We ran HSE06 with spin-orbit coupling where it matters, over all directions on YAlN2 (Pmc21) and found that its m_e* is 0.33 mₑ.
When Bi₁₅Mg₃₂VO₇₂ (P3) is calculated with r2SCAN, the calculated density is 6.21 g/cc, the signed distance to the hull of all other phases (positive above) is 6 meV/atom and the E_coh is 4.57 eV atom⁻¹.
We ran a search for surface states (r2SCAN) on Cu₂ZnSnSe₂S₂ (Fmm2) (remark: a learned potential puts a cut that couldn't be used 0.10 J/m² lower) and found that its calculated combined extension of occupied and unoccupied surface states into the gap is 0.14 eV.
We ran r2SCAN on InSbO₄ (P2₁/c) (spin-unpolarized) and found that its ΔE_f is -1.72 eV atom⁻¹.
We ran HSE06 on Bi₂S₂ICl (Pmm2) and found that its calculated band gap is 1.88 eV.
We ran HSEsol on Cs₁₂Hg₁₁SnSb₁₂Se₃₆ (Cm) and found that its mean atomic volume is 32.1 Å³/atom.
We ran r2SCANh on Ga₂₈Al₃AsO₄₈ (P1) and found that its mean atomic volume is 10.4 Å³/atom.
We ran r2SCAN on ThSi2-type YSi2 (I41/amd) and found that its incompressibility is 91 GPa.
When Sb2O2Se (I4/mmm) is calculated with r2SCAN+rVV10, the calculated density is 7.04 g/cc, the signed distance to the hull of all other phases (positive above) is 123 meV/atom and the E_coh is 3.74 eV atom⁻¹.
When Cu₃Hg₂In₃Te₈ (P-4) is calculated with the study of doping limits (r2SCAN+rVV10, against HSE06's band edges), the depth of the n-type pinning level below the bottom of the conduction band is 0.271 eV and the E_pin(p-type) − E_VBM is -0.05 eV.
When aluminum at an interstitial site in ordered Hf₀.₂₅Zr₀.₇₅O₂ (I-42m) is calculated with the study of a defect (r2SCAN, against HSE06's band edges, with one trapped carrier's self-interaction removed), the E_f(defect) at E_F = (E_V + E_C)/2 for the most favorable chemical potentials is -1.35 eV and the formation energy of the interstitial with the Fermi level at midgap, referenced to the pure element is -1.83 eV.
When ZrWMo(103) surface (Imma) is calculated with r2SCAN, the surface energy per unit area is 2.90 J m-2.
We ran r2SCAN+rVV10 on Ba3BiAs4 (Immm) and found that its calculated density is 5.73 g/cc, its signed distance to the hull of all other phases (positive above) is 44 meV/atom, its E_coh is 3.69 eV atom⁻¹ and its DOS at the Fermi level is 0.36 per eV per atom.
We ran r2SCAN on ordered Cu₂Se₂.₅S₀.₅(100) surface (Pmmn) and found that its surface energy per unit area is 0.28 J m-2.
We ran r2SCAN on Ti3SnO8 (Cmmm) and found that its incompressibility is 228 GPa.
When MgB4 (Pnma) is calculated with r2SCAN, the ΔE_f is -0.17 eV atom⁻¹. Experimentally, it has a formation enthalpy of -105.1 kJ/mol (298 K).
When the (10-11) surface of LaHf2N3 (P-3m1) is calculated with r2SCAN, the surface energy per unit area is 1.65 J m-2.
When HfVGa (I4/mmm) is calculated with PBEsol, the incompressibility is 151 GPa.
We ran r2SCAN on AuGe63 (P-43m) and found that its ΔE_f is 0.02 eV atom⁻¹.
We ran r2SCAN, against HSE06's band edges on manganese incorporated on the bismuth sublattice in Bi₂₄V₂O₄₁ (P222) and found that its acceptor transition level relative to the valence band maximum is 2.29 eV.
We ran r2SCAN on monoclinic UFeGe (P2₁/m) and found that its calculated density is 11.28 g/cc, its signed distance to the hull of all other phases (positive above) is -38 meV/atom, its E_coh is 4.98 eV atom⁻¹ and its DOS at the Fermi level is 0.57 per eV per atom.
We ran r2SCAN on the (010) surface of MgCoAl4 (Cmcm) and found that its surface energy per unit area is 1.28 J m-2.
When Li3Pu2Rh4 (P-3m1) is calculated with r2SCAN, the calculated density is 10.61 g/cc, the signed distance to the hull of all other phases (positive above) is -31 meV/atom, the E_coh is 4.11 eV atom⁻¹ and the DOS at the Fermi level is 0.35 per eV per atom.
We ran r2SCANh on PbMg₇Cd₄Zn₄S₁₆ (I-4) and found that its calculated electronic band gap E_g with SOC included is 1.97 eV, its calculated density is 3.60 g/cc and its signed distance to the hull of all other phases (positive above) is 54 meV/atom.
When normal spinel Mg2TiO4 (Fd-3m) is calculated with r2SCAN, the ΔE_f is -3.16 eV atom⁻¹. In the lab, it shows a formation enthalpy of -2164 kJ/mol (298 K).
We ran RPBE on the (100) surface of Fe3Co4Al (P4/mmm) (remark: on the FeCo side of (100), O next to Fe, H to Co and Fe) and found that its DFT-RPBE H₂O dissociation barrier starting from the gas-phase molecule is 0.52 eV, its activation barrier E_a for H₂O(ads) dissociation calculated with the RPBE functional is 0.71 eV and its E_TS for H₂O dissociation in RPBE is 0.52 eV.
When Au₈NbO₄(AsO₄)₇ (C2) is calculated with r2SCAN, the ΔE_f is -0.89 eV atom⁻¹.
When CaDy₂Te₄ (P2/m) is calculated with r2SCAN+rVV10, the mean atomic volume is 34.0 Å³/atom.
We ran r2SCAN+rVV10 on Bi₃AsTe₃(0001) surface (R3m) and found that its surface energy per unit area is 0.25 J m-2.
We ran r2SCAN on A15 Zr₃Sn(100) surface and found that its surface energy per unit area is 1.56 J m-2.
When CsLiSe (P4/nmm) is calculated with r2SCAN, the ΔE_f is -1.38 eV atom⁻¹.
We ran r2SCAN on delafossite CuGaO₂ and found that its calculated band gap is 1.30 eV. In the lab, it shows a band gap of 2.55 eV (powder, optical absorption).